DFT-r2SCAN gives In3AlP4 (space group P-43m) an electronic permittivity by r2SCAN of 8.91. DFT-r2SCAN predicts that inverse spinel Zn2SnO4 (space group Imma) has an electronic permittivity by r2SCAN of 4.08. In the lab, Zn2SnO4 (Fd-3m) shows an electronic permittivity of 4.06 (film, optical reflectance). DFT-r2SCAN gives lanarkite-type Pb2MoO5 an electronic permittivity by r2SCAN of 4.39. DFT-r2SCAN predicts that Y2SO6 (space group P212121) has an electronic permittivity by r2SCAN of 3.80. DFT-r2SCAN predicts that RbLi2BO3 (space group Pnma) has an electronic permittivity by r2SCAN of 2.54. DFT-r2SCAN predicts that Al2S3 (space group R-3c) has an electronic permittivity by r2SCAN of 6.43. DFT-r2SCAN predicts that CsLiZnTe2 (space group I-4m2) has an electronic permittivity by r2SCAN of 5.51. DFT-r2SCAN gives SrAs2S4 (space group P1) an electronic permittivity by r2SCAN of 6.07. DFT-r2SCAN gives alpha-SrAl2O4 an electronic permittivity by r2SCAN of 2.75. DFT-r2SCAN predicts that TlSbF6 (space group R-3) has an electronic permittivity by r2SCAN of 2.51. DFT-r2SCAN predicts that wurtzite-stannite Ag2ZnGeS4 has an electronic permittivity by r2SCAN of 6.33. DFT-r2SCAN gives ScB3O6 (space group Ibam) an electronic permittivity by r2SCAN of 3.41.